Simulation summary

| formula | space group | system | method | remark | calculated band gap [eV] | lab value |
|---|---|---|---|---|---|---|
| rhombohedral Ga3AlP2As2 | R3m, rhombohedral | (11-20) in-plane biaxial strain of +3% | DD-r2SCANH | - | 1.57 | - |
| orthorhombic Ca3Ni2O5 (calcium nickel oxide) | Immm, orthorhombic | - | WC | - | 0.00 | - |
| rhombohedral In3Ga2As5 (indium gallium arsenide) | R3m, rhombohedral | - | HSE | - | 0.41 | - |
| RbAgZnO2 | I4mm | - | HISS | - | 1.68 | - |
| trigonal MgCdHg4Te6 (magnesium cadmium mercury telluride) | P3m1, trigonal | - | r²SCAN | doubtful: the gap is so narrow that the bands may be crossed or inverted | 0.05 | - |
| tetragonal Nb4N5 (niobium nitride) | I4/m, tetragonal | -0.75% uniaxial strain parallel to [100] | LDA | - | 0.00 | - |
| orthorhombic MgGeO3 (magnesium metagermanate) | Cmcm, orthorhombic | constrained to the MgSiO3 lattice | HSE | - | 6.16 | unstrained MgGeO3 (Pbca): optical gap = 5.68 eV (polycrystal, 295 K, diffuse reflectance) |
| Fe6SbSi | P4/mmm | - | PBEsol+SOC | - | 0.00 | - |
| hexagonal LiSrAs (lithium strontium arsenide) | P-6m2, hexagonal | - | CAM-B3LYP | - | 3.83 | - |
| cubic boron arsenide | - | +2% strain along [001], no Poisson relaxation | SCAN+rVV10 | - | 1.25 | unstrained BAs (zincblende, F-43m): band gap = 1.82 eV |
| orthorhombic GaAl2B2As5 | Imm2, orthorhombic | - | r²SCAN | - | 0.67 | - |
| monoclinic Bi2Sb2SeSTe4 | P2/m, monoclinic | - | r2SCAN0 | - | 1.16 | - |
| 1T-HfS2 | P-3m1 | -1.5% uniaxial strain along [11-20] | HSE06+D3(BJ) | - | 1.75 | unstrained HfS2 (1T layered, P-3m1): band gap = 2.0 eV |
| tetragonal Ti3PtCo2 intermetallic | P4/mmm, tetragonal | - | r²SCAN | - | 0.00 | - |
| triclinic Ag4TeS7 | P1, triclinic | (001) in-plane biaxial strain of +1.2% | DD-RSH-CAM | - | 2.65 | - |
| 8H-SiC | P63mc | -0.5% biaxial strain in the (0001) plane | HSE12s | - | 2.64 | unstrained SiC (8H, P63mc): band gap = 2.86 eV (indirect, exciton gap) |
| rhombohedral PbGe3Si2N8 | R3m, rhombohedral | - | HSE | - | 2.99 | - |
| orthorhombic BaSr3H4P4 | Imm2, orthorhombic | - | HSE | - | 1.95 | - |
| orthorhombic TaMoN2 (tantalum molybdenum nitride) | Cmc21, orthorhombic | - | HSEsol | - | 0.00 | - |
| RbNa2TeF | P4/mmm | - | WC | - | 1.46 | - |
| rhombohedral Pt4P3N5 | R3, rhombohedral | - | HISS | - | 1.59 | - |
| tetragonal Mg2Y2CuAu3 intermetallic | I4mm, tetragonal | - | r2SCAN+SOC | - | 0.00 | - |
| orthorhombic Sc2Pd2LiAu intermetallic | Amm2, orthorhombic | - | r²SCAN | - | 0.00 | - |
| monoclinic In3AlS6 (indium aluminum sulfide) | Cm, monoclinic | [100]–[010] shear strain: +3.6% | PBEsol+D3(BJ) | doubtful: the cells may differ in a second way, such as a distortion that only some of them made, so their differences needn't come from the stated change | 0.75 | - |
| chalcopyrite AgFeSe2 | - | - | HSE | - | 1.71 | band gap = 0.23 eV (chalcopyrite) |
| tetragonal AuCuIn4 intermetallic | P4/mmm, tetragonal | (110) in-plane biaxial strain of +1% | HSE | - | 0.00 | - |
| orthorhombic RuNiCuAl3 intermetallic | Amm2, orthorhombic | - | SG4 | - | 0.00 | - |
| Ag2ICl | P4/mmm | - | HSEsol | - | 1.37 | - |
| monoclinic SnPbGe3Si3 | Pm, monoclinic | +2% (001) biaxial strain, out-of-plane dimension fixed | PBEsol+SOC | - | 0.00 | - |
| tetragonal SrTe3 (strontium telluride) | P4/mbm, tetragonal | - | evGW0@r2SCAN | doubtful: the cell's symmetry or starting geometry may have kept it from a lower structure | 1.43 | - |
| monoclinic Sr2SbAsH2 | Pm, monoclinic | - | HSE | - | 0.85 | - |
| trigonal MoGe2C3 | P3m1, trigonal | constrained to the MoSi2C3 lattice | WC | - | 0.00 | - |